Simulation summary

Formula; Symmetry; Case; Method; Remark; Top optical phonon [cm-1]; experimental value
ordered AuBr0.5I0.5; P-421m; -; HSE06+D3(BJ); without LO-TO splitting; 239; -
cubic rubidium magnesium chloride; -; -; r2SCAN; without LO-TO splitting; 267; -
BN; Fmm2; +3% shear strain between [100] and [010]; rVV10; without LO-TO splitting; 1323; unstrained BN (hexagonal, AA' stacking, P63/mmc): highest zone-centre phonon = 1367 cm⁻¹ (infrared spectroscopy)
Al4NP2As; P-4m2; -; LDA; without LO-TO splitting; 523; -